First-principles data

| Formula | Symmetry | System | Method | Remark | Result | observed |
|---|---|---|---|---|---|---|
| AuCu | Pmmn | - | PBEsol | - | volume 14 Å³/atom | AuCu (P4/mmm): volume = 14.39 Å³/atom (diffraction) |
| wurtzite CdO | P63mc | - | PBE0 | - | computed smallest direct gap 1.790 eV | CdO (rock salt, Fm-3m): smallest direct gap = 2.3 eV |
| InGa2AlAs4 | No. 115 | under uniaxial strain of -1.2% in the [100] direction | PW91 | - | energy relative to the unstrained cell 1.121 meV/atom; uniaxial stress, positive in tension -1.159 GPa | - |
| W2MoO9 | No. 65 | under uniaxial strain of +2.4% in the [010] direction | PBEsol | doubtful: the gap is so narrow that the bands may be inverted | hole mass (harmonic mean over directions) 1.863 m_e | - |
| LuIn2GaO6 | No. 146 | - | MACE-MPA-0+D3(BJ) (machine-learned potential) | - | elastic constant C44 66.74 GPa; Poisson's ratio (Hill average) 0.319; longitudinal speed of sound in a polycrystal 5.707 km/s; transverse speed of sound in a polycrystal 2.943 km/s; elastic Debye temperature 426.1 K | - |
| In3AlO6 | No. 146 | +2% (10-10) biaxial strain | PBE | - | computed smallest direct gap 1.849 eV | - |
| PbHfO3 | No. 99 | - | PET-MAD-S 1.6 (machine-learned potential) | - | energy relative to the Pm-3m structure -35.88 meV/atom | - |
| PtPdS4 | - | ultrathin sheet, both in-plane lattice constants changed by +3% | rev-vdW-DF2 | - | energy relative to the unstrained cell 19.42 meV/atom; mean in-plane stress, positive in tension 2.775 N/m | - |
| Ni2PdIn3 | No. 65 | - | BLYP | - | density of states within about 0.2 eV of the Fermi level 0.507 states/eV per atom | - |
| c-BN | - | - | LDA (VWN) | - | computed band gap 4.3 eV | band gap = 6.4 eV (zincblende, 300 K) |
| TiSi3C4 | P3m1 | +1.6% biaxial strain in the (0001) plane | PET-MAD-S 1.6+D3(BJ) (machine-learned potential) | - | volume 11 Å³/atom | - |
| Co2NiSi6 | I4/mmm | -1% uniaxial strain along [110] | AM05 | - | density of states within about 0.2 eV of the Fermi level 0.253 states/eV per atom | - |
| Sr2AsNbTe6 | No. 164 | - | MACE-MPA-0 (machine-learned potential) | without LO-TO splitting | top optical phonon 151 cm-1 | - |
| GdAlO3 | No. 156 | - | rigid-ion Morse (force field) | doubtful: it relaxed to a cell whose proportions differ from the given one's by over 8%; without LO-TO splitting | top optical phonon 732 cm-1 | - |
| ZrTa2HfN4 | Cmmm | at 3 GPa | PBE | - | density of states within about 0.2 eV of the Fermi level 0.384 states/eV per atom | - |
| ZrCl3 | No. 193 | - | PBE+D3(BJ) | doubtful: the average over energy may be far from the value at the Fermi level itself, and can even change the other way | density of states within about 0.2 eV of the Fermi level 0.385 states/eV per atom | - |